First-principles data

crystal & symmetry & system & experiment & theory & remark & result \\
\hline
MgO$_4$Zn$_3$ & Pmc2$_1$ & - & MgO4Zn3 (alloy, P63mc): band gap 3.83 eV (film, optical absorption) & DD-RSH-CAM & - & computed widest gap near the Fermi level 4.773 eV; computed gap between filled and empty levels 4.773 eV \\
2H-YCuO2 & P63/mmc & - & YCuO2 (phase not stated): optical gap 3.5 eV & GW (G0W0@r2SCAN) & - & computed widest gap near the Fermi level 3.709 eV; computed gap between filled and empty levels 3.709 eV \\
As$_2$Ga$_7$P$_4$Sb & R3m & $\mathrm{In_{Ga}}$ (site 3 of 7), 1 in 21 & - & CAM-B3LYP & - & computed widest gap near the Fermi level 3.062 eV; computed gap between filled and empty levels 3.062 eV \\
GeS2 & I-42d & Al substituting for Ge, 25% Al & undoped GeS2 (phase not stated): band gap 3.4 eV & AM05 & doubtful: the moment doesn't fit the electron count, so bands are partly filled on this k-mesh & computed widest gap near the Fermi level 2.319 eV; computed gap between filled and empty levels 0.000 eV \\
MgS$_2$Zn & P$\bar{4}$m2 & under +1.5% of biaxial strain in the (001) plane & - & optB86b-vdW & - & computed widest gap near the Fermi level 2.528 eV; computed gap between filled and empty levels 2.528 eV \\
wurtzite GaP & - & $\mathrm{Se_{Ga}}$, 6.25% Se & GaP (P63mc): band gap 2.19 eV (nanostructure, film, 10 K, photoluminescence excitation) & revPBE0 & doubtful & computed widest gap near the Fermi level 1.235 eV \\
Cd$_4$Hg$_2$Se$_3$Te$_3$ & P3m1 & $\mathrm{Te_{i}}^{0}$, 36-atom cell & - & SCAN0 & - & computed widest gap near the Fermi level 1.458 eV; computed gap between filled and empty levels 1.458 eV \\
Ga$_4$MgO$_8$Zn & R3m & $\mathrm{V_{O}}^{0}$ (next to 4 Ga), 28-atom cell & undoped Zn0.5Mg0.5Ga2O4 (alloy, spinel, Fd-3m): optical gap 4.75 eV (single crystal, 298 K, direct, from α² extrapolation, optical absorption) & DFT-PBEsol & - & computed widest gap near the Fermi level 0.648 eV; computed gap between filled and empty levels 0.648 eV \\